RbSmO2 (rubidium samarium oxide) in R-3m, +1.5% uniaxial strain parallel to [0001]
functional: PBEsol
cell length a: 3.548 Å
c lattice constant: 19.57 Å
ρ: 6.256 g/cm3
average nearest-neighbor distance ⟨d_NN⟩: 2.498 Å
shortest center-to-vertex distance in the Sm coordination polyhedron: 2.352 Å
longest Sm bond length in the first coordination shell: 2.352 Å
lab value: unstrained RbSmO2 (R-3m): a = 3.595, c = 19.55 Å (diffraction)

LaRhPtSi2 (lanthanum rhodium platinum silicide) in P4/nmm
functional: HSE06
calculated bandgap energy: 0.00 eV

HfPtS4 (hafnium platinum sulfide) in P1, at 6 GPa
functional: TASK
directionally averaged hole effective mass (harmonic mean): 0.640 m_e

PtPdSi2 in P21/m
functional: PBEsol
volume per atom: 14.8 Å3/atom

Pt4S3Se3Te2 in Cm, +5.4% shear, axes [100] and [010]
functional: LDA
calculated bandgap energy: 0.00 eV

Co2Cu5Ni5 intermetallic in C2/m, with the lattice vectors of Co2Pt5Ni5
functional: optPBE-vdW
N(E) within ~0.4 eV of E_F: 1.290 states/eV per atom
spin polarization near E_F: -57.92 %
largest atomic spin magnetic moment: 1.828 Bohr magnetons

C7H9NO2S in P1
functional: r2SCAN+D3(BJ)
volume per atom: 9.4 Å3/atom
lab value: volume 10.14 Å³/atom (295 K, diffraction)

Al2SeSCl2 in Pm, -1.2% uniaxial strain parallel to [010]
functional: G0W0+BSE
binding energy of the lowest Q = 0 exciton: 0.523 eV
reflectance (589 nm): 11.17 %
n(589 nm): 2.004

Ag3RhCo6 intermetallic in P3m1
functional: MACE-MPA-0 (machine-learned potential)
E_f: 0.28 eV atom⁻¹

TaW4V4 in I4/mmm
functional: PBEsol
E_f: -0.06 eV atom⁻¹

LaCuSi in P4/nmm
functional: BEEF-vdW
calculated bandgap energy: 0.00 eV

PbGeBr4 in C2/m
functional: LDA
remark: doubtful
directionally averaged hole effective mass (harmonic mean): 0.729 m_e
relative energy vs. the C2 polymorph: -0.520 meV/atom